DFT results

CaFeRhP2 (F222), F222 order / r²SCAN-L / average DOS within approximately ±0.4 eV of the Fermi level 0.533 states/eV per atom
Zr-Au-Al compound ZrAuAl (Pnma, No. 62) / r2SCAN meta-GGA / average DOS within approximately ±0.4 eV of the Fermi level 0.640 states/eV per atom
ordered HgS0.375Se0.5Te0.125 (P4/mmm, No. 123) / MS2 (remark: doubtful) / average DOS within approximately ±0.4 eV of the Fermi level 0.366 states/eV per atom
Ti-Fe-Co-In compound Ti8FeCo3In4 (P1, No. 1), at 8 gigapascals / r²SCAN+rVV10 / average DOS within approximately ±0.4 eV of the Fermi level 0.812 states/eV per atom
Y6AlN7 (yttrium aluminum nitride) (I4/mmm, No. 139), fixed Sc6AlN7 cell / DFT (PBEsol) / average DOS within approximately ±0.4 eV of the Fermi level 0.115 states/eV per atom
CuGa4MnSe8 (copper gallium manganese selenide) (R3m, No. 160) / DFT (PBEsol) / average DOS within approximately ±0.4 eV of the Fermi level 0.301 states/eV per atom / spin polarisation near the Fermi level -14.02 % / maximum spin magnetic moment on a single atom 3.336 μB
Au4Sn2BiSb (Cccm) / DFT (PBEsol) / average DOS within approximately ±0.4 eV of the Fermi level 0.461 states/eV per atom / energy relative to the I4/mmm ordering -0.729 meV/atom
Rh-Cu-Al compound Rh5CuAl6 (Cmmm, No. 65) / DFT (PBEsol) / average DOS within approximately ±0.4 eV of the Fermi level 0.385 states/eV per atom / G_VRH 66.40 GPa / E_Hill 179.1 GPa / Voigt-Reuss-Hill Poisson ratio ν_VRH 0.348 / isotropic aggregate VP 6.048 km s⁻¹ / aggregate shear-wave velocity VS 2.917 km s⁻¹
Ru-In-Sn compound Ru6In5Sn (Cmmm, No. 65), (001)-plane biaxial strain: +2% / r2SCAN meta-GGA / average DOS within approximately ±0.4 eV of the Fermi level 0.932 states/eV per atom / strain-induced change in total energy 10.61 meV/atom / direction-averaged in-plane stress σip (positive for tension) 5.194 GPa
diiron boride (I4/mcm, No. 140), parallel magnetic moments / r2SCAN meta-GGA / average DOS within approximately ±0.4 eV of the Fermi level 0.468 states/eV per atom / spin polarisation near the Fermi level -42.33 % / maximum spin magnetic moment on a single atom 2.451 μB; vs measured: Fe2B (tetragonal CuAl2-type, I4/mcm): ordered moment 1.9 μB (for Fe)
ZrNbO4 (zirconium niobium oxide) (Pmmm, No. 47) / r²SCAN+rVV10 / average DOS within approximately ±0.4 eV of the Fermi level 0.418 states/eV per atom
HfPt3Se5Te3 (P3m1, No. 156) / rev-vdW-DF2 / average DOS within approximately ±0.4 eV of the Fermi level 0.340 states/eV per atom
Ti5Mo3C2N2 (C2, No. 5), strained +2.25% in shear between [100] and [010] / DFT (PBEsol) / average DOS within approximately ±0.4 eV of the Fermi level 0.644 states/eV per atom / strain-induced change in total energy 1.876 meV/atom / τ 2.193 GPa
Pt-Cd compound PtCd15 (P-6m2, No. 187) / rVV10 / average DOS within approximately ±0.4 eV of the Fermi level 0.262 states/eV per atom
Sc3TeS2 (P-3m1) / optPBE-vdW / average DOS within approximately ±0.4 eV of the Fermi level 0.616 states/eV per atom
Ti6MoCu (Pmmm) / r2SCAN meta-GGA / average DOS within approximately ±0.4 eV of the Fermi level 1.276 states/eV per atom / energy relative to the I4/mmm ordering 3.667 meV/atom
Ag-Ni-Au compound Ag2NiAu9 (C2/m, No. 12) / DFT (PBEsol) / average DOS within approximately ±0.4 eV of the Fermi level 0.425 states/eV per atom
CaMnRuGe2 (I-4m2), spins up-up-down / WC / average DOS within approximately ±0.4 eV of the Fermi level 0.659 states/eV per atom / spin polarisation near the Fermi level -3.40 % / maximum spin magnetic moment on a single atom 2.576 μB / energy relative to the ferromagnetically initialized state 140.3 meV per Mn atom
Ti-Cu-Zn compound TiCu2Zn (P4/mmm, No. 123), fixed MnCu2Zn cell / r2SCAN meta-GGA / average DOS within approximately ±0.4 eV of the Fermi level 0.682 states/eV per atom
Ti-Mo-Al-Ni compound Ti2Mo8AlNi (P-1, No. 2), at 6 gigapascals / DFT (PBEsol) / average DOS within approximately ±0.4 eV of the Fermi level 0.947 states/eV per atom
Mo3MnSe8 (R-3m), on the lattice of Cr3MnSe8 / rev-vdW-DF2 / average DOS within approximately ±0.4 eV of the Fermi level 0.634 states/eV per atom / spin polarisation near the Fermi level 9.16 % / maximum spin magnetic moment on a single atom 2.732 μB
ordered Ti0.5Hf0.5SnS4 (P2/m, No. 10), fixed TiVSn2S8 cell / DFT-LDA / average DOS within approximately ±0.4 eV of the Fermi level 0.214 states/eV per atom
Co-Ga-Al compound Co6GaAl5 (Cmmm, No. 65), (001)-plane biaxial strain: +0.5% / DFT (PBEsol) / average DOS within approximately ±0.4 eV of the Fermi level 0.522 states/eV per atom / strain-induced change in total energy 0.604 meV/atom / direction-averaged in-plane stress σip (positive for tension) 1.582 GPa
SnGe11 (tin germanide) (C222, No. 21) / MS-PBEl / average DOS within approximately ±0.4 eV of the Fermi level 0.033 states/eV per atom